[revPBE] TaVO5 (P2/m): volume = 17 Å³ per atom [measured: TaVO5 (Pnma): volume = 16.19 Å³/atom (diffraction)]
[PBE] orthorhombic K2Au2GeSe4 (#70): lattice constant a = 6.512 Å, lattice constant b = 13.98 Å, lattice constant c = 23.54 Å, density = 5.334 g/cm³, mean distance to the nearest neighbour = 2.659 Å, shortest distance between two atoms = 2.417 Å
[PBEsol+D3(BJ)] rhombohedral MgZn4O5 (#160): elastic constant C13 = 105.7 GPa, elastic constant C33 = 212.6 GPa, elastic constant C44 = 26.86 GPa, Poisson's ratio (Hill average) = 0.398
[HSE06+D3(BJ)] Al2Se3 (R3), P substituting for Se (site 2 of 4), 1 in 24: computed widest gap near the Fermi level = 1.854 eV, computed gap between filled and empty levels = 0.256 eV, net spin moment of the cell = 1 μB, largest spin moment on one atom = 0.089 μB [measured: undoped Al2Se3 (α): band gap = 3.1 eV]